Simulation summary

MnOF2 (space group P21/c), (010)-oriented surface, film thickness 7.4 Å by r2SCAN meta-GGA → maximum local spin moment 4.042 μ_B
Rb2OsF2Cl4 (space group C2/m) by r2SCAN meta-GGA → maximum local spin moment 1.133 μ_B
CsCrSe2 (space group R3m) by r2SCANh → maximum local spin moment 3.211 μ_B
RuAl2 (space group I4/mmm), Pb replacing Ru, 4.17% Pb-doped by GGA-PBEsol → maximum local spin moment 0.000 μ_B
Mn2RhAuSb2 (space group P-4m2) by PBEsol+SOC → maximum local spin moment 3.809 μ_B, maximum absolute local orbital moment 0.030 μ_B
AcCuTeO6 (space group P312), neutral Ac self-interstitial, cell size N_atoms = 27 by GGA-PBEsol → maximum local spin moment 0.595 μ_B
Mn2GeI6 (space group P-31m), 2D sheet, 1-layer-thick film by DFT-LDA (remark: not the ground state) → maximum local spin moment 4.290 μ_B
EuTiO3Cl (space group C2/m), (110)-oriented surface, film thickness 10.7 Å by r2SCAN meta-GGA → maximum local spin moment 6.047 μ_B
Cr2TiO4 (space group C2/c) by r2SCAN+rVV10 (remark: doubtful: it relaxed to a cell whose proportions differ from the given one's by over 8%) → maximum local spin moment 3.116 μ_B
Na4MoN2O2 (space group P-1), F substituting for O (4-fold site), 1 in 8 by r2SCAN meta-GGA (remark: doubtful: differences from other cells or methods may come from unequal k-meshes, smearings or other settings) → maximum local spin moment 0.310 μ_B
manganese selenide (space group P4/nmm) by SOGGA → maximum local spin moment 3.847 μ_B
tetragonal strontium nickel tungstate by GGA-PBEsol → maximum local spin moment 1.566 μ_B [expt.: ordered moment 1.9 μB (tetragonal B-site ordered double perovskite, for Ni, 1.5 K, neutron powder diffraction)]
AgNi2GaF8 (space group Cmmm) by MGGAC → maximum local spin moment 1.801 μ_B
NaGdSe2 (space group R-3m) by r2SCAN meta-GGA → maximum local spin moment 7.020 μ_B
MnFeGe (space group Pnma), (100)-oriented surface, film thickness 12.8 Å by vdW-DF-cx (remark: doubtful: differences from other cells or methods may come from unequal k-meshes, smearings or other settings) → maximum local spin moment 3.641 μ_B
GdP5 (space group P21/m), (001) surface, 15.5 Å film by HSE06 hybrid DFT → maximum local spin moment 7.074 μ_B
gadolinium indate (space group Pnma), (001)-oriented surface, film thickness 8.3 Å by r2SCAN meta-GGA → maximum local spin moment 6.928 μ_B
Li4NbFe3O12 (space group P2) by r2SCAN+rVV10 (remark: not the ground state) → maximum local spin moment 2.355 μ_B
CrCdO6I (space group P312) by r2SCAN meta-GGA (remark: not the ground state) → maximum local spin moment 2.509 μ_B
ErAgW2O8 (space group C2/m) by r2SCAN+SOC → maximum local spin moment 2.865 μ_B, maximum absolute local orbital moment 0.954 μ_B
CuO2F2 (space group C2/m) by TASK → maximum local spin moment 0.839 μ_B
BaMn3As3 (space group P63/m), (0001) surface, 4.1 Å film by GGA-PBEsol → maximum local spin moment 0.000 μ_B
lithium oxide (space group Fm-3m), Ge replacing O, site fraction 1/16 by GGA-PBEsol (remark: doubtful: two programs disagree under PBEsol) → maximum local spin moment 0.431 μ_B
Rb2NaMnO4 (space group P21/m) by BEEF-vdW → maximum local spin moment 1.579 μ_B